r²SCAN+rVV10 run on PbIBr (lead bromide iodide), two-dimensional (2D) nanosheet finished: highest zone-centre vibration of the computed cell = 136.8 cm⁻¹
GGA-PBEsol run on Fe2CoNi in Pmmm, (110) surface, 8.1 Å film finished: density of states within about 0.2 eV of the Fermi level = 1.101 states/eV per atom, spin polarisation near the Fermi level = -57.59 %, largest spin moment on one atom = 2.721 μB
GGA-PBEsol run on SrC2N2S2 in C2/c finished: volume = 19 Å³ per atom [experimental value: volume 19.12 Å³/atom (diffraction)]
SCAN run on CdZrS3 in R-3c finished: energy of formation = -1.3 eV per atom
GGA-PBE run on Sn4Ge3 in C2/m finished: volume = 25 Å³ per atom
GGA-PBEsol run on GeSiO4 in C2221, Sb substituting for Si, 1 in 4 finished: net spin moment of the cell = 1 μB, largest spin moment on one atom = 0.213 μB
LDA run on Ta3WO8 in C2/m (remark: doubtful: it includes the strain energy of another functional's geometry) finished: energy of formation = -2.9 eV per atom
GGA-PBEsol run on MnCoNi in P3m1, (11-20) surface, 3.6 Å film finished: computed band gap = 0.0 eV
GGA-PBEsol run on Ga2Al2SbAs3 in P3m1 finished: energy of formation = -0.3 eV per atom
SevenNet-l3i5 (machine-learned potential) run on ZnSnO3 (zinc metastannate) in C2/m finished: shear modulus (Hill average) = 30.65 GPa, Young's modulus (Hill average) = 80.57 GPa, Poisson's ratio (Hill average) = 0.314, longitudinal speed of sound in a polycrystal = 4.579 km/s, transverse speed of sound in a polycrystal = 2.384 km/s, elastic Debye temperature = 327.3 K
GGA-PBEsol run on Cs2SnCl6 (cesium hexachlorostannate) in Fm-3m, (111) face, 5.8 Å thick finished: ionization potential = 6.8 eV
AM05 run on YScCu2 in P4/mmm finished: volume = 18 Å³ per atom